Simulation summary

- LuRu₂Si₂ in I4/mmm: r2SCAN average volume per atom 16.1 Å³/atom [experiment: volume = 16.11 Å³/atom (diffraction)]
- c-boron arsenide: PBE hole effective mass (harmonic mean over directions) 0.234 m₀
- wurtzite aluminum nitride in P6₃mc, +1% equibiaxial strain in (10-10), other strain components zero: PBE+D3(BJ) computed minimum direct band gap 4.212 eV [experiment: unstrained AlN (adamantine, P63mc): band gap = 6.2 eV (300 K)]
- fcc Ir in Fm-3m, +3% biaxial strain in the (001) plane: MEAM (force field) average volume per atom 14.6 Å³/atom [experiment: unstrained Ir (Fm-3m): volume = 14.15 Å³/atom (diffraction)]
- TaMoW2 in P4/mmm: r2SCAN (remark: doubtful) mean Fermi velocity ⟨vF⟩ 8.051 10⁵ m/s
- ilmenite-type magnesium metastannate: rigid-ion Morse (force field) average volume per atom 11.5 Å³/atom
- rutile tin dioxide in P4₂/mnm, at 3 gigapascals: PBEsol hole effective mass (harmonic mean over directions) 1.395 m₀, arithmetic mean of the Voigt and Reuss shear moduli 86.70 GPa, Young's modulus (Voigt–Reuss–Hill average) 228.1 GPa, elastic stiffness c11 239.8 GPa, elastic stiffness c12 182.7 GPa [experiment: SnO2 (P42/mnm) at ambient pressure: shear modulus = 101.8 GPa (single crystal, average of measured elastic constants), Young's modulus = 236 GPa (298 K), C11 = 261.7 GPa (single crystal), C12 = 177.2 GPa (single crystal)]
- Hf₂CuAl in P4/mmm, same cell size and shape as Ti₂CuAl: r2SCAN density of electronic states g(E) within roughly 0.2 eV on either side of the Fermi level 0.476 states/eV per atom, mean Fermi velocity ⟨vF⟩ 4.653 10⁵ m/s, arithmetic mean of the Voigt and Reuss shear moduli 90.14 GPa, Young's modulus (Voigt–Reuss–Hill average) 237.0 GPa, elastic stiffness c11 303.4 GPa, elastic stiffness c12 149.3 GPa